DFT results

When rhombohedral Hf2TiCN (space group R3m) is calculated with HISS, the density of states within about 0.2 eV of the Fermi level is 0.357 states/eV per atom.
We ran DFT-r2SCAN on cubic Ni2ZnSb (space group Fm-3m) and found that its density of states within about 0.2 eV of the Fermi level is 0.341 states/eV per atom, its mean Fermi velocity is 7.319 10⁵ m/s, its Drude plasma energy (mean over directions) is 5.964 eV and its resistivity times mean free path, ρλ (mean over directions) is 10.41 10⁻¹⁶ Ω m².
When rhombohedral LaCuO3 (-1.2% strain applied along the [11-20] axis) is calculated with WC, the density of states within about 0.2 eV of the Fermi level is 0.275 states/eV per atom, the energy relative to the unstrained cell is 0.303 meV/atom and the uniaxial stress, positive in tension is -0.939 GPa.
When Ti4AuGaC2 (space group P-6m2) is calculated with AM05 (remark: doubtful: the average over energy may be far from the value at the Fermi level itself, and can even change the other way), the density of states within about 0.2 eV of the Fermi level is 0.629 states/eV per atom.
When cubic MnFe2Al (space group Fm-3m) is calculated with DFT-PBEsol (remark: not the ground state), the density of states within about 0.2 eV of the Fermi level is 0.505 states/eV per atom, the mean Fermi velocity is 1.124 10⁵ m/s, the spin polarisation near the Fermi level is 78.82 % and the largest spin moment on one atom is 2.191 μB.
When tetragonal TiNb2CN2 (space group I4mm) is calculated with LDA (VWN), the density of states within about 0.2 eV of the Fermi level is 0.392 states/eV per atom.
When tetragonal CdGeBi2 (space group I-42d) (at the lattice parameters of CdPbBi2) is calculated with DFT-r2SCAN, the density of states within about 0.2 eV of the Fermi level is 0.136 states/eV per atom.
When tetragonal CuZr2As3 (space group P-4m2) is calculated with N12, the density of states within about 0.2 eV of the Fermi level is 0.381 states/eV per atom, the shear modulus (Hill average) is 56.08 GPa, the Young's modulus (Hill average) is 146.4 GPa, the elastic constant C11 is 196.5 GPa, the elastic constant C12 is 92.71 GPa and the elastic constant C13 is 87.70 GPa.
When rhombohedral Sn2GePb2 (space group R-3m) is calculated with DFT-HSE06, the density of states within about 0.2 eV of the Fermi level is 0.161 states/eV per atom.
We ran mBEEF on monoclinic Ag2TiCrS4 (space group P2/m) and found that its density of states within about 0.2 eV of the Fermi level is 0.131 states/eV per atom, its spin polarisation near the Fermi level is 99.78 % and its largest spin moment on one atom is 3.106 μB.
We ran DFT-r2SCAN on Hf2GaAs3 (space group P-4m2) and found that its density of states within about 0.2 eV of the Fermi level is 0.297 states/eV per atom, its Drude plasma energy (mean over directions) is 4.288 eV, its Drude plasma energy (in the basal plane) is 4.974 eV, its Drude plasma energy (along c) is 2.383 eV, its resistivity times mean free path, ρλ (mean over directions) is 19.26 10⁻¹⁶ Ω m² and its resistivity times mean free path, ρλ (in the basal plane) is 14.50 10⁻¹⁶ Ω m².
We ran DFT-PBEsol on tetragonal nickel germanide (space group P4/nmm) and found that its density of states within about 0.2 eV of the Fermi level is 0.318 states/eV per atom, its mean Fermi velocity is 6.070 10⁵ m/s, its Drude plasma energy (mean over directions) is 5.486 eV, its Drude plasma energy (in the basal plane) is 5.372 eV, its Drude plasma energy (along c) is 5.707 eV and its resistivity times mean free path, ρλ (mean over directions) is 12.39 10⁻¹⁶ Ω m².
When CrB-type YGe (biaxial ε∥ = +0.8%, (001) plane) is calculated with DFT-HSE06, the density of states within about 0.2 eV of the Fermi level is 0.387 states/eV per atom, the mean Fermi velocity is 5.787 10⁵ m/s, the energy relative to the unstrained cell is 1.791 meV/atom and the mean in-plane stress, positive in tension is 1.476 GPa.
We ran TPSS on tetragonal SrAu2Ge2 (space group I4/mmm) and found that its density of states within about 0.2 eV of the Fermi level is 0.460 states/eV per atom.
When Y2Zn6Ga (space group P-3m1) is calculated with HISS, the density of states within about 0.2 eV of the Fermi level is 0.444 states/eV per atom.
We ran DFT (LDA) on trigonal GaSnSe3 (space group P-31m) and found that its density of states within about 0.2 eV of the Fermi level is 0.069 states/eV per atom.
We ran LDA (VWN) on YZn2Si2 (space group C2/m) and found that its density of states within about 0.2 eV of the Fermi level is 0.331 states/eV per atom.
When rhombohedral Hf3Al2B4 (space group R32) (+1.6% uniaxial deformation along [1-100], cell otherwise fixed) is calculated with BEEF-vdW, the density of states within about 0.2 eV of the Fermi level is 0.138 states/eV per atom, the energy relative to the unstrained cell is 3.336 meV/atom and the uniaxial stress, positive in tension is 5.291 GPa.
When tetragonal HfTiCu (space group I4mm) (+3% strain applied along the [100] axis) is calculated with mBEEF, the density of states within about 0.2 eV of the Fermi level is 0.557 states/eV per atom, the mean Fermi velocity is 3.374 10⁵ m/s, the energy relative to the unstrained cell is 4.227 meV/atom and the uniaxial stress, positive in tension is 3.367 GPa.
We ran DFT-HSE06 on cubic ordered Nb0.75Ta0.25 (space group Fm-3m) and found that its density of states within about 0.2 eV of the Fermi level is 1.159 states/eV per atom and its mean Fermi velocity is 6.506 10⁵ m/s.
We ran DFT-HSE06 on trigonal MgAl2Si2 (space group P-3m1) and found that its density of states within about 0.2 eV of the Fermi level is 0.087 states/eV per atom.
We ran GAM on tetragonal Y3Zn2Ga (space group P4/mmm) and found that its density of states within about 0.2 eV of the Fermi level is 0.833 states/eV per atom.
We ran DFT-PBEsol on trigonal VHf2S3Se3 (space group P3m1) and found that its density of states within about 0.2 eV of the Fermi level is 0.230 states/eV per atom, its spin polarisation near the Fermi level is 77.86 % and its largest spin moment on one atom is 1.532 μB.
When ScPtRhIn (space group F-43m) is calculated with DFT (LDA), the density of states within about 0.2 eV of the Fermi level is 0.722 states/eV per atom and the mean Fermi velocity is 4.651 10⁵ m/s.
When tetragonal niobium tetrafluoride (space group I4/mmm) (-1% strain applied along the [100] axis) is calculated with rVV10, the density of states within about 0.2 eV of the Fermi level is 0.668 states/eV per atom, the energy relative to the unstrained cell is 1.262 meV/atom and the uniaxial stress, positive in tension is -2.956 GPa.
We ran rev-vdW-DF2 on tetragonal WRu2Si (space group P4/mmm) and found that its density of states within about 0.2 eV of the Fermi level is 0.569 states/eV per atom and its mean Fermi velocity is 5.302 10⁵ m/s.
When tetragonal MgCu2SnTe4 (space group P-42m) is calculated with MS-PBEl, the density of states within about 0.2 eV of the Fermi level is 0.135 states/eV per atom.
When hexagonal ScTi5 (space group P-62m) is calculated with DFT (LDA), the density of states within about 0.2 eV of the Fermi level is 1.050 states/eV per atom.
When tetragonal Nb3Au2 (space group I4/mmm) (biaxial ε∥ = +1.2%, (001) plane) is calculated with DFT (LDA), the density of states within about 0.2 eV of the Fermi level is 0.662 states/eV per atom, the energy relative to the unstrained cell is 4.508 meV/atom and the mean in-plane stress, positive in tension is 3.649 GPa.
We ran revTPSS on monoclinic V2Al3 (space group C2/m) (+2% strain applied along the [001] axis) and found that its density of states within about 0.2 eV of the Fermi level is 0.400 states/eV per atom.
When beta-titanium tribromide (space group P63/mcm) (P = 2 GPa) is calculated with MS-PBEl (remark: doubtful: the k-mesh, or the interpolation on it, may be too coarse), the density of states within about 0.2 eV of the Fermi level is 0.497 states/eV per atom, the spin polarisation near the Fermi level is 45.96 % and the largest spin moment on one atom is 0.143 μB.
We ran DFT-PBEsol on tetragonal YMn2Ge2 (space group I4/mmm) and found that its density of states within about 0.2 eV of the Fermi level is 0.575 states/eV per atom, its spin polarisation near the Fermi level is -25.33 % and its largest spin moment on one atom is 2.017 μB. As measured, YMn2Ge2 (I4/mmm) has an ordered moment of 2.23 μB (for Mn, 2 K, neutron powder diffraction).